Compound, Space group, Case, Theory, Remark, Result, measured
orthorhombic HfZr3NbN5(010) surface, Imm2, 6.8 Å film, LDA, -, workfunction 2.75 eV, -
orthorhombic TiPdSi, Pnma, -, r2SCAN, -, length of lattice vector a 6.333 angstrom; lattice parameter b 3.770 angstrom; lattice constant c 7.388 angstrom, "a = 6.324, b = 3.779, c = 7.394 Å (quoted from experiment, on the paper's own axes)"
hexagonal Hf5ZrO6, P-6, -, optB86b-vdW, -, "near-Fermi-level density of states (DOS, window half-width ≈ 0.4 eV) 0.059 states/eV per atom", -
tetragonal La2Ir4CuSi3, P-4m2, -, HSEsol, -, "near-Fermi-level density of states (DOS, window half-width ≈ 0.4 eV) 0.408 states/eV per atom", -
trigonal Nb3V4Sn2(11-20) surface, P-3m1, 4.5 Å film, HSE06, -, "near-Fermi-level density of states (DOS, window half-width ≈ 0.2 eV) 0.732 states/eV per atom", -
monoclinic RuFeP4(110) surface, P2/m, 12.2 Å film, HSE06, -, IP 5.05 eV, -
BaMnAs2O8, C2/m, -, r2SCAN+rVV10, not the ground state, V/N 13.7 Å³/atom, -
Ag8Al3Ga3, Pm, -, HSE06, -, "near-Fermi-level density of states (DOS, window half-width ≈ 0.4 eV) 0.253 states/eV per atom; mixing enthalpy with respect to R3m Ag4Al3 and R3m Ag4Ga3 3.917 meV/atom", -